DFT results

Task: estimate the r2SCAN meta-GGA result for HfPtSi [F-43m] (at 5 GPa) (remark: without LO-TO splitting).
Answer: highest zone-center phonon frequency 276 cm⁻¹

Q: What does r²SCAN+D3(BJ) give for Ta2Se [P4/nmm] (-1.6% uniaxial strain along [110]) (remark: without LO-TO splitting)?
A: The highest zone-center phonon frequency is 217 cm⁻¹.

Q: What does M05 give for CsTlO2 [R-3m, No. 166]?
A: The theoretical band gap is 3.31 eV.

Task: estimate the r2SCAN meta-GGA result for Ir (-2.25% uniaxial strain along [111], other dimensions held).
Answer: density of states within about 0.2 eV of the Fermi level 0.860 states/eV per atom, mean Fermi velocity 8.299 10⁵ m/s, Drude plasma energy (mean over directions) 11.00 eV, Drude plasma energy (in the basal plane) 11.00 eV, Drude plasma energy (along c) 11.00 eV and resistivity times mean free path, ρλ (mean over directions) 3.692 10⁻¹⁶ Ω m²
Experiment gives Ir (Fm-3m) a product of resistivity and mean free path of 3.8 10⁻¹⁶ Ω m² (film, 295 K, by Fuchs' model, Fuchs-Sondheimer fit of resistivity against thickness).

Q: What does DFT (PBEsol) give for tetragonal PbTiO3 (-1% uniaxial strain along [100])?
A: The energy relative to the unstrained cell is 0.433 meV/atom and the uniaxial stress, positive in tension is -1.047 GPa.

Q: What does GW (G0W0 from r²SCAN) give for SrAl2S4 [I422, No. 97] (+1.6% biaxial strain in the (110) plane, other dimensions held)?
A: The theoretical smallest direct gap is 5.649 eV.

Q: What does PET-OMAD-S (machine-learned potential) give for Ti2VCN2 [I4/mmm, No. 139]?
A: The volume is 9.2 Å³ per atom.

Task: estimate the GAM result for SrO2 [Cmcm, No. 63] (-3% uniaxial strain along [100], other dimensions held).
Answer: theoretical smallest direct gap 2.838 eV

Q: What does HSE06 hybrid DFT give for La4Sc [R-3m, No. 166] (at 2 GPa)?
A: The theoretical band gap is 0.00 eV.

Q: What does CAM-B3LYP give for CaVZnF6 [P312, No. 149] (+2.4% biaxial strain in the (0001) plane)?
A: The largest spin moment on one atom is 2.462 μB, the energy relative to the unstrained cell is 4.954 meV/atom and the mean in-plane stress, positive in tension is 2.501 GPa.

Q: What does DFT (PBEsol) give for Na5LiCl3Br3 [P1]?
A: The transverse speed of sound in a polycrystal is 1.117 km/s and the elastic Debye temperature is 121.4 K.

Task: estimate the DFT (PBEsol) result for Mg3Zn2S3Se2 [R3m].
Answer: hole mass (harmonic mean over directions) 0.428 m_e

Q: What does HSE06 hybrid DFT give for hexagonal FeGe [P6/mmm] (-1.2% uniaxial strain along [1-100])?
A: The density of states within about 0.2 eV of the Fermi level is 0.302 states/eV per atom, the spin polarisation near the Fermi level is -8.81 %, the largest spin moment on one atom is 2.909 μB, the energy relative to the unstrained cell is 1.305 meV/atom and the uniaxial stress, positive in tension is -2.349 GPa.
In experiments on unstrained FeGe (P6/mmm), the ordered moment is 1.6 μB (single crystal, for Fe, 4.2 K, single-crystal neutron diffraction).

Q: What does r²SCAN+D3(BJ) give for Li2LaAlO4 [I-42m, No. 121] (remark: doubtful)?
A: The hole mass (harmonic mean over directions) is 2.678 m_e.

Task: estimate the r2SCAN meta-GGA result for SrV2PdSe8 [P-3, No. 147] (remark: doubtful).
Answer: mean electronic relative permittivity 18.08 and long-wavelength refractive index (mean over directions) 4.252

Task: estimate the DFT (PBEsol) result for K2NbSbO6 [Fm-3m, No. 225].
Answer: formation energy -2.17 eV per atom

Q: What does GLLB-SC give for Mo4SeTe7 [Cm, No. 8]?
A: The theoretical smallest direct gap is 1.246 eV.

Task: estimate the HSE06 hybrid DFT result for Mn3Pb [P4mm, No. 99] (on the lattice of Mn3Sn).
Answer: density of states within about 0.4 eV of the Fermi level 0.391 states/eV per atom and largest spin moment on one atom 4.419 μB

Q: What does r²SCAN+D4 give for SrBiS2Cl [C2/m, No. 12]?
A: The hole mass (harmonic mean over directions) is 2.853 m_e.

Task: estimate the r2SCAN meta-GGA result for ZnCN2 [R-3m, No. 166] (-2.4% biaxial strain in the (11-20) plane).
Answer: volume 10.4 Å³ per atom
In experiments on unstrained ZnCN2 (I-42d), the volume is 13.16 Å³/atom (293 K, diffraction).

Q: What does HSE06 hybrid DFT give for Pb2SeTe [Pmm2, No. 25]?
A: The volume is 32.6 Å³ per atom.

Q: What does r2SCAN meta-GGA give for ScIn4N5 [I-4m2, No. 119]?
A: The lattice constant a is 3.526 Å, the lattice constant c is 24.71 Å, the density is 6.208 g/cm³ and the mean distance to the nearest neighbour is 2.145 Å.

Task: estimate the optB88-vdW result for Sr4Sc4In3Ga [I4mm, No. 107] (+2% uniaxial strain along [110]).
Answer: theoretical band gap 0.00 eV

Q: What does DFT (PBEsol) give for wurtzite MgTe?
A: The energy relative to the zinc blende structure is -1.42 meV/atom.

Q: What does DFT (PBEsol) give for Ga6NP4As [R3]?
A: The volume is 18.7 Å³ per atom.

Task: estimate the r2SCAN meta-GGA result for BaNbNO2 [P4mm, No. 99].
Answer: elastic constant C33 79.89 GPa, elastic constant C44 81.01 GPa, Poisson's ratio (Hill average) 0.238, longitudinal speed of sound in a polycrystal 5.624 km/s, transverse speed of sound in a polycrystal 3.297 km/s and elastic Debye temperature 445.0 K

Q: What does DFT (PBEsol) give for Ag3AlGa2S6 [P31m, No. 157]?
A: The bulk modulus is 84 GPa.

Q: What does HSE06+BSE give for InNbO4 [Pnc2, No. 30] (+2.4% biaxial strain in the (001) plane)?
A: The binding energy of the lowest direct exciton is 0.472 eV and the refractive index at 589 nm with excitons is 2.359.

Q: What does HSE06 hybrid DFT give for TiIrCu [Cmcm, No. 63] (on the lattice of ZrIrCu)?
A: The density of states within about 0.2 eV of the Fermi level is 0.543 states/eV per atom.

Task: estimate the DFT (PBEsol) result for MgZnTe2 [P-4m2, No. 115] (-2.25% biaxial strain in the (001) plane, other dimensions held).
Answer: theoretical band gap 1.79 eV

Q: What does DFT (PBEsol) give for Cs6OTe2 [P-3m1, No. 164] (remark: doubtful: two programs disagree under PBEsol)?
A: The lowest optical phonon at the zone centre (negative if imaginary) is 18.83 cm⁻¹.

Task: estimate the HSE06 hybrid DFT result for Rh2CdIn3 [Fmmm, No. 69].
Answer: formation energy -0.49 eV per atom